Simulation summary

formula & symmetry & case & measured & theory & remark & result \\
\hline
MnRh$_{2}$Zn & P4/mmm & - & - & r2SCAN + SOC & - & orbital moments (spins along b, Mn) 0.021 μB; orbital moments (spins along b, Rh) -0.009 μB; orbital moments (spins along c, Mn) 0.024 μB; orbital moments (spins along c, Rh) -0.009 μB \\
Cu$_{2}$Ag$_{2}$AuZn$_{2}$ & C2/m & - & - & DFT (r2SCAN) & - & field gradient Vzz (Au) 8.45 ×10²¹ V/m²; field gradient's asymmetry (Au) 0.84; quadrupole coupling size (Au) 112 MHz; highest NQR line (Au) 62.2 MHz \\
ScMgZrTi & P4mm & - & - & DFT (r2SCAN) & - & elastic constant (C12) 8.3 GPa \\
Ba$_{4}$Ag$_{3}$Au & Pm & 197Au Mössbauer resonance & - & DFT (r2SCAN) & - & quadrupole splitting (Au) 1.45 mm/s; field gradient Vzz (Au) 13.3 ×10²¹ V/m²; field gradient's asymmetry (Au) 0.43 \\
tetragonal NbP(001) on top of cubic Cs$_{2}$PbCl$_{6}$(100) & - & - & - & r2SCAN+rVV10 with HSE06 band edges & this method failed a lab check: a barrier's change between two metals on one substrate & electron barrier -0.10 eV \\
YIn$_{3}$/Si(110) & - & - & - & DFT (r2SCAN) & - & interface energy 0.73 J/m² \\
Cd$_{3}$BeTe$_{4}$ & P-43m & Va$_\text{Cd}$ & - & hybrid DFT (HSE06) & further charges may be stable & transition level above valence band (+2/0) 0.19 eV \\
Ca$_{2}$IrGa$_{12}$ & P4/mmm & - & - & DFT (r2SCAN) & - & field gradient Vzz (Ir) -2.73 ×10²¹ V/m²; field gradient's asymmetry (Ir) 0.00 \\
Ca$_{3}$AsP & P2$_{1}$/c & electrons in the conduction band & - & HSE06 + SOC & - & highest power factor over relaxation time (900 K) 18 ×10¹⁰ W/(m K² s) \\
LaO$_{2}$ & P-1 & at a temperature of 300 K & - & DFT (r2SCAN) & - & four phonon percent of heat carrying phonons scattering 14; tunnelling percent of conductivity 8 \\
Y3Ni7Pd2 & R-3m & - & - & DFT (r2SCAN) & - & Curie temperature 86 K; spin wave stiffness 912 meV Å²; exchange stiffness 3.0 pJ/m \\
FeVAsO$_{6}$ & P4$_{2}$nm & - & - & r2SCAN + SOC & - & magnetic anisotropy constant 0.15 MJ/m³; magnetic anisotropy energy 0.040 meV per magnetic atom \\
cubic LiI & - & - & LiI (Fm-3m): highest zone-centre phonon 144 cm⁻¹ (film, far-infrared transmission) & rVV10 & without LO-TO splitting & highest zone-center phonon 130 cm-1 \\
BaTbNpO$_{6}$ & P-31c & - & - & DFT (r2SCAN) & 4f levels left out & formation energy with spin-orbit coupling -3.227 eV/atom \\
Gd3UO4Br4 & Amm2 & - & - & r2SCAN+rVV10 & - & exfoliation energy 20.2 meV/Å²; exfoliation energy 52 meV/atom; layer step in vacuum level 0.05 eV \\
MgMnPt2 & P4/mmm & - & - & r2SCAN + SOC & - & orbital moments (spins along c, Mn) 0.028 μB; orbital moments (spins along a, Mn) 0.015 μB \\
PtAu$_{3}$In$_{2}$ & C2/m & - & - & DFT (r2SCAN) & - & field gradient Vzz (Pt) -21.6 ×10²¹ V/m²; field gradient's asymmetry (Pt) 0.08 \\
YRhAgAu & Pmmm & 197Au Mössbauer resonance & - & DFT (r2SCAN) & - & quadrupole splitting (Au) 1.79 mm/s; field gradient Vzz (Au) 15.5 ×10²¹ V/m²; field gradient's asymmetry (Au) 0.75 \\
Ca$_{5}$IrAu$_{2}$ & Pbam & - & - & DFT (r2SCAN) & - & quadrupole coupling size (Au) 80.7 MHz; highest NQR line (Au) 44.2 MHz \\
NiIrSi$_{2}$ & Pmc2$_{1}$ & - & - & DFT (r2SCAN) & - & field gradient Vzz (Ir) 18.4 ×10²¹ V/m²; field gradient's asymmetry (Ir) 0.25 \\
Ga4Se3S & P63mc & holes & - & r2SCAN + SOC & - & Seebeck coefficient at 900 K (doping 1e+21 per cm³) 50 μV/K \\
Pm-3m TbZn(110) on P21/c La2SiO5(100) & - & - & - & r2SCAN+rVV10 with HSE06 band edges & this method failed a lab check: a barrier's change between two metals on one substrate; 4f levels left out & electron barrier 1.47 eV \\
α-quartz GeO$_{2}$ & P3$_{1}$21 & P$_\text{Ge}$–H$_\text{i}$ complex & - & hybrid DFT (HSE06) & - & binding energy (positive if they attract) (Fermi level at the host's own trapped hole's level) -0.73 eV; binding energy (positive if they attract) (Fermi level at mid-gap) -0.73 eV \\
ErIr3B2 & P6/mmm & - & - & DFT (r2SCAN) & - & field gradient Vzz (Ir) 17.3 ×10²¹ V/m²; field gradient's asymmetry (Ir) 0.49; quadrupole coupling size (Ir) 341 MHz; highest NQR line (Ir) 178 MHz; field gradient Vzz (B) -0.34 ×10²¹ V/m² \\